DFT results

Q: What does HSE give for CdZnSeTe (P3m1) (-3% biaxial strain in the (0001) plane)?
A: The lattice constant a is 4.201 Å, the lattice constant c is 14.57 Å, the density is 5.731 g/cm³, the mean distance to the nearest neighbour is 2.575 Å, the shortest distance from Se to its first shell of neighbours is 2.462 Å and the longest distance from Se to its first shell of neighbours is 2.626 Å.

Q: What does r²SCAN give for Sc4In3N7 (R3m) (-1.5% uniaxial strain along [0001])?
A: The lattice constant a is 3.250 Å, the lattice constant c is 54.18 Å, the density is 6.256 g/cm³, the mean distance to the nearest neighbour is 2.265 Å, the shortest distance from Sc to its first shell of neighbours is 2.240 Å and the longest distance from Sc to its first shell of neighbours is 2.269 Å.

Q: What does HSE give for SnZrCl6 (#148)?
A: The lattice constant a is 6.666 Å, the lattice constant c is 18.23 Å, the density is 3.001 g/cm³, the mean distance to the nearest neighbour is 2.521 Å, the shortest distance from Zr to its first shell of neighbours is 2.472 Å and the longest distance from Zr to its first shell of neighbours is 2.472 Å.

Task: estimate the r²SCAN result for TaFePtPd (I-4m2) (-1% biaxial strain in the (001) plane).
Answer: lattice constant a 3.818 Å, lattice constant c 8.041 Å, density 15.25 g/cm³, mean distance to the nearest neighbour 2.700 Å, shortest distance from Fe to its first shell of neighbours 2.700 Å and longest distance from Fe to its first shell of neighbours 2.772 Å

Q: What does r²SCAN give for YInSe2 (R-3m)?
A: The lattice constant a is 4.138 Å, the lattice constant c is 23.16 Å, the density is 5.248 g/cm³ and the mean distance to the nearest neighbour is 2.979 Å.

Task: estimate the r²SCAN result for Pd4Se (P-421c) (+1.2% uniaxial strain along [001]).
Answer: lattice constant a 5.247 Å, lattice constant c 5.759 Å, density 10.57 g/cm³, mean distance to the nearest neighbour 2.464 Å, shortest distance from Se to its first shell of neighbours 2.464 Å and longest distance from Se to its first shell of neighbours 2.521 Å
When unstrained Pd4Se (P-421c) is measured, the density is 10.74 g/cm³ (pycnometry). When unstrained Pd4Se (tetragonal, P-421c) is measured, a = 5.232, c = 5.647 Å.

Task: estimate the r²SCAN result for wakefieldite (yttrium vanadate).
Answer: lattice constant a 7.131 Å, lattice constant c 6.296 Å, density 4.229 g/cm³ and mean distance to the nearest neighbour 1.810 Å
When it is measured, a = 7.144 Å (tetragonal) and the density is 4.23 g/cm³ (single crystal, 300 K).

Task: estimate the r²SCAN result for Sr3Fe2O5 (#71) (at 2 GPa).
Answer: lattice constant a 3.512 Å, lattice constant b 3.899 Å, lattice constant c 20.49 Å, density 5.379 g/cm³, mean distance to the nearest neighbour 2.131 Å and shortest distance from Fe to its first shell of neighbours 1.950 Å
In experiments on Sr3Fe2O5 (Immm), a = 3.517, b = 3.954, c = 20.917 Å (synchrotron powder X-ray diffraction, on the paper's own axes).

Task: estimate the HSE result for Sr2CdAsSb (#36) ((010) plane strained biaxially by +0.5%).
Answer: lattice constant a 4.611 Å, lattice constant b 17.06 Å, lattice constant c 8.076 Å, density 5.062 g/cm³, mean distance to the nearest neighbour 2.938 Å and shortest distance from Cd to its first shell of neighbours 2.746 Å

Q: What does r²SCAN give for chalcopyrite silver thioaluminate (#122) ((110) plane strained biaxially by +1.2%)?
A: The lattice constant a is 5.725 Å, the lattice constant c is 10.46 Å, the density is 3.854 g/cm³, the mean distance to the nearest neighbour is 2.338 Å, the shortest distance from Ag to its first shell of neighbours is 2.569 Å and the longest distance from Ag to its first shell of neighbours is 2.581 Å.
Measurements on unstrained AgAlS2 (chalcopyrite, I-42d) find a = 5.707, c = 10.28 Å (298 K) and a density of 3.94 g/cm³.

Task: estimate the r²SCAN result for In3Al4P3As4 (R3m).
Answer: lattice constant a 4.077 Å, lattice constant c 70.19 Å, density 4.165 g/cm³ and mean distance to the nearest neighbour 2.460 Å

Q: What does r²SCAN give for Mo4AlGeC2 (#187)?
A: The lattice constant a is 3.072 Å, the lattice constant c is 12.99 Å, the density is 7.936 g/cm³ and the mean distance to the nearest neighbour is 2.272 Å.

Q: What does HSE give for Li2BaP2 (#139)?
A: The lattice constant a is 4.424 Å, the lattice constant c is 10.07 Å, the density is 3.592 g/cm³ and the mean distance to the nearest neighbour is 2.618 Å.

Q: What does r²SCAN give for full-Heusler FeCo2Ge (-0.8% uniaxial deformation along [111])?
A: The lattice constant a is 5.695 Å, the density is 8.859 g/cm³, the mean distance to the nearest neighbour is 2.449 Å, the shortest distance from Ge to its first shell of neighbours is 2.449 Å, the longest distance from Ge to its first shell of neighbours is 2.472 Å and the mean transverse strain is 0.189 %.
Measurements on unstrained FeCo2Ge (Fm-3m) find a = 5.738 Å (298 K).

Task: estimate the HSE result for Mg2AuGaSe4 (I-42m) (at 8 GPa).
Answer: lattice constant a 5.787 Å, lattice constant c 10.86 Å, density 5.763 g/cm³, mean distance to the nearest neighbour 2.403 Å, shortest distance from Mg to its first shell of neighbours 2.466 Å and longest distance from Mg to its first shell of neighbours 2.466 Å

Q: What does r²SCAN give for Ge5Si (#164)?
A: The lattice constant a is 3.964 Å, the lattice constant c is 19.65 Å, the density is 4.858 g/cm³ and the mean distance to the nearest neighbour is 2.428 Å.

Q: What does r²SCAN give for Mg2SSe (I-42d) (-2% biaxial strain in the (001) plane)?
A: The lattice constant a is 5.682 Å, the lattice constant c is 11.88 Å, the density is 2.765 g/cm³, the mean distance to the nearest neighbour is 2.473 Å, the shortest distance from Mg to its first shell of neighbours is 2.447 Å and the longest distance from Mg to its first shell of neighbours is 2.551 Å.

Q: What does r²SCAN give for FeCoPd2P2 (P-4m2)?
A: The lattice constant a is 3.608 Å, the lattice constant c is 5.766 Å, the density is 8.618 g/cm³, the mean distance to the nearest neighbour is 2.225 Å and the mean distance from Co to its 4 nearest neighbours is 2.185 Å.

Q: What does GGA-PBEsol give for MgLa3Y2 (#123) (+1.5% uniaxial deformation along [110])?
A: The lattice constant a is 3.683 Å, the lattice constant c is 14.18 Å, the density is 5.340 g/cm³, the mean distance to the nearest neighbour is 3.468 Å, the shortest distance from Mg to its first shell of neighbours is 3.388 Å and the longest distance from Mg to its first shell of neighbours is 3.683 Å.

Q: What does r²SCAN give for ScGa2AlN4 (#82)?
A: The lattice constant a is 4.558 Å, the lattice constant c is 9.127 Å, the density is 4.684 g/cm³ and the mean distance to the nearest neighbour is 1.940 Å.

Q: What does GGA-PBEsol give for Au3Cu2 (#71)?
A: The lattice constant a is 2.878 Å, the lattice constant c is 15.11 Å, the density is 16.11 g/cm³ and the mean distance to the nearest neighbour is 2.651 Å.

Q: What does r²SCAN give for ScGaAlN3 (#107) (at 5 GPa)?
A: The lattice constant a is 3.034 Å, the lattice constant c is 12.57 Å, the density is 5.274 g/cm³, the mean distance to the nearest neighbour is 2.019 Å, the shortest distance from Al to its first shell of neighbours is 1.967 Å and the longest distance from Al to its first shell of neighbours is 2.145 Å.

Q: What does r²SCAN give for NbVSi (#129)?
A: The lattice constant a is 3.542 Å, the lattice constant c is 7.018 Å, the density is 6.486 g/cm³ and the mean distance to the nearest neighbour is 2.547 Å.

Task: estimate the r²SCAN result for Ti3Pd5 (#123) ((001) plane strained biaxially by -1.5%).
Answer: lattice constant a 3.227 Å, lattice constant c 11.64 Å, density 9.257 g/cm³, mean distance to the nearest neighbour 2.642 Å, shortest distance from Pd to its first shell of neighbours 2.591 Å and longest distance from Pd to its first shell of neighbours 3.227 Å
Measurements on unstrained Ti3Pd5 (tetragonal tP8, P4/mmm) find a = 3.263, c = 11.436 Å.

Task: estimate the r²SCAN result for CoNiCu (#99).
Answer: lattice constant a 2.450 Å, lattice constant c 10.93 Å, density 9.166 g/cm³ and mean distance to the nearest neighbour 2.450 Å

Task: estimate the r²SCAN result for BaScAs (#129).
Answer: lattice constant a 4.349 Å, lattice constant c 10.75 Å, density 4.200 g/cm³, mean distance to the nearest neighbour 2.993 Å and mean distance from As to its 4 nearest neighbours 2.774 Å

Q: What does r2SCAN+rVV10 give for MoVTe4 (#187)?
A: The lattice constant a is 3.572 Å, the lattice constant c is 14.06 Å, the density is 7.026 g/cm³ and the mean distance to the nearest neighbour is 2.713 Å.

Q: What does r2SCAN+D3(BJ) give for GeBiTe3 (#162)?
A: The lattice constant a is 7.358 Å, the lattice constant c is 7.280 Å, the density is 6.464 g/cm³, the mean distance to the nearest neighbour is 2.669 Å and the mean distance from Te to its nearest neighbour is 2.590 Å.

Task: estimate the r²SCAN result for Al2AsSb (#156) (at 1 GPa).
Answer: lattice constant a 4.158 Å, lattice constant c 6.871 Å, density 4.047 g/cm³, mean distance to the nearest neighbour 2.509 Å, shortest distance from Al to its first shell of neighbours 2.461 Å and longest distance from Al to its first shell of neighbours 2.660 Å

Q: What does HSE give for B4N2PAs (#160) (-0.5% uniaxial deformation along [0001])?
A: The lattice constant a is 2.956 Å, the lattice constant c is 28.81 Å, the density is 4.046 g/cm³, the mean distance to the nearest neighbour is 1.703 Å, the shortest distance from As to its first shell of neighbours is 1.898 Å and the longest distance from As to its first shell of neighbours is 2.046 Å.

Task: estimate the r²SCAN result for Sc2GaN3 (#164) ((0001) plane strained biaxially by -0.5%).
Answer: lattice constant a 3.127 Å, lattice constant c 7.573 Å, density 5.220 g/cm³, mean distance to the nearest neighbour 2.191 Å, shortest distance from N to its first shell of neighbours 2.158 Å and longest distance from N to its first shell of neighbours 2.235 Å

Task: estimate the HSE result for Cs2Sn2Cl5I (#38).
Answer: lattice constant a 5.620 Å, lattice constant b 11.93 Å, lattice constant c 11.50 Å, density 3.477 g/cm³, mean distance to the nearest neighbour 2.908 Å and mean distance from Cl to its nearest neighbour 2.703 Å